Ni2HfGa [Fm-3m] by HSEsol => E_f -0.62 eV atom⁻¹
RbClO3 [R3m] by PBE0 => theoretical smallest direct gap 7.97 eV
chalcostibite copper antimony disulfide by revPBE => lattice parameter along the a axis 6.203 angstrom, unit cell dimension b 3.867 angstrom, lattice parameter c 14.710 angstrom [observed: a = 6.016, b = 3.797, c = 14.499 Å (powder XRD, on the paper's own axes)]
BaNd2ZnO5 [I4/mcm] by r2SCAN+rVV10 => E_f -3.11 eV atom⁻¹
Ir₂Ho [Fd3̄m] by OFR2 => E_f -0.87 eV atom⁻¹
cubic Sc2O3 [Ia-3] by DFT (PBEsol) => lattice parameter along the a axis 9.787 angstrom [observed: a = 9.86 Å]
CsCl-type GaNi by LAK => volume per atom 12.5 Å^3/atom [observed: volume = 12.02 Å³/atom (diffraction)]
beta-Ti3Au [Pm-3n] by r2SCAN+D4 => lattice parameter along the a axis 5.077 angstrom [observed: a = 5.089 Å (A15)]
cubic barium fluoride [Fm3̄m] by r2SCAN meta-GGA => E_f -4.19 eV atom⁻¹ [observed: formation enthalpy = -286.9 kcal/mol (single crystal, 298 K)]
AlSb (aluminum antimonide) [F4̄3m] by LAK => longitudinal velocity of sound 4.92 km s⁻¹, transverse sound velocity vt 2.90 km s⁻¹, Debye characteristic temperature 303 K [observed: longitudinal speed of sound = 4.91 km/s, transverse speed of sound = 2.84 km/s, Debye temperature = 294 K]
CdSb-type zinc monoantimonide by PBE0 => B0 55 GPa [observed: bulk modulus = 54.8 GPa (roughly, at 300 K, from ultrasonic elastic constants)]
β-silver telluride [P2₁/c] by r2SCAN meta-GGA => lattice parameter along the a axis 8.003 angstrom, unit cell dimension b 4.496 angstrom, lattice parameter c 9.062 angstrom, lattice angle β 121.97 ° [observed: a = 8.162, b = 4.467, c = 8.973 Å (monoclinic beta phase, P21/c setting, on the paper's own axes)]
Zn2P2S6 [C2/m], on the r2SCAN+rVV10 structure by B3LYP (remark: it relaxed far from the starting structure) => theoretical smallest direct gap 3.92 eV
CsCl-type cesium auride by B3LYP => theoretical smallest direct gap 2.84 eV
gray antimony (Sb) by r2SCAN0 => Debye characteristic temperature 204 K [observed: Debye temperature = 211 K (rhombohedral, 0 K)]
Be [P63/mmc] by vdW-DF2 (remark: without LO-TO splitting) => top zone-centre optical mode 693 cm^-1
Na₂Zn₃Se₄O₁₂ [C2/c] by r2SCAN meta-GGA => E_f -1.31 eV atom⁻¹
hydroxyl topaz (Al₂SiO₆H₂) [Pnma] by r2SCAN+D3 => E_f -2.65 eV atom⁻¹
heazlewoodite (nickel subsulfide) by r2SCAN+D3 => longitudinal velocity of sound 6.09 km s⁻¹, transverse sound velocity vt 3.22 km s⁻¹, Debye characteristic temperature 455 K
MnWO₄ (manganese tungstate) [P2/c], using the r2SCAN+U-optimized structure by PBE0 => theoretical bandgap 4.11 eV
LiSrAl₃N₄ (strontium lithium nitridoaluminate) [P1̄], single point on the r2SCAN geometry by LC-ωPBE => theoretical smallest direct gap 9.67 eV
thenardite-type cadmium orthosilicate by r2SCAN meta-GGA => lattice parameter along the a axis 6.012 angstrom, unit cell dimension b 9.818 angstrom, lattice parameter c 11.867 angstrom [observed: a = 6.011 Å (single crystal, single-crystal X-ray diffraction, on the paper's own axes)]
GaBr₃ (gallium tribromide) [P2₁/c] by rVV10 => volume per atom 31.7 Å^3/atom [observed: volume = 32.76 Å³/atom (diffraction)]
Mg₁₀Si₃O₁₈H₄ [Pnn2] by r2SCAN meta-GGA => B0 155 GPa [observed: Mg10Si3O18H4 (superhydrous phase B, Pnnm): bulk modulus = 132.2 GPa (300 K, Birch-Murnaghan fit, pressure derivative fixed at 5.8, in situ X-ray diffraction)]
1T-titanium diselenide [P3̄m1] by r2SCAN+D4 (remark: the same as without the splitting, since it is a metal in r²SCAN+D4) => top Γ-point phonon frequency ν_max with the long-range dipole-dipole (LO-TO) correction 301 cm^-1
CdI2-type zirconium diselenide by SCAN => lattice parameter along the a axis 3.804 angstrom, lattice parameter c 6.361 angstrom [observed: a = 3.76, c = 6.15 Å (C6, Zr-rich Zr1+xSe2, x 0.05 to 0.08)]
cubic perovskite potassium niobate by DFT (PBEsol) => B0 191 GPa [observed: KNbO3 (perovskite, Amm2): bulk modulus = 138 GPa]
rock-salt HfN [Fm-3m] by MS2 => longitudinal velocity of sound 6.06 km s⁻¹, transverse sound velocity vt 3.42 km s⁻¹, Debye characteristic temperature 494 K [observed: Debye temperature = 421 K (calorimetric)]
inverse spinel copper ferrite [Imma], structure relaxed with r2SCAN+rVV10 by HSE06 hybrid DFT (remark: on the structure from r²SCAN+rVV10, of the electrons alone, at long wavelengths) => optical refractive index 2.34, birefringence Δn 0.160
weissbergite (thallium antimony sulfide), structure relaxed with r2SCAN+rVV10 by G0W0@PBE => theoretical bandgap 2.02 eV [observed: band gap = 1.54 eV (300 K, indirect, electroabsorption)]
Nb₃CuO₈ [P2₁/c] by LAK => volume per atom 12.0 Å^3/atom [observed: volume = 11.67 Å³/atom (diffraction)]
cubic perovskite potassium manganese fluoride by SCAN => stiffness matrix element C33 132 GPa, stiffness matrix element C44 23.3 GPa, stiffness matrix element C66 23.3 GPa [observed: C44 = 27.27 GPa (perovskite, 293 K, sound velocity)]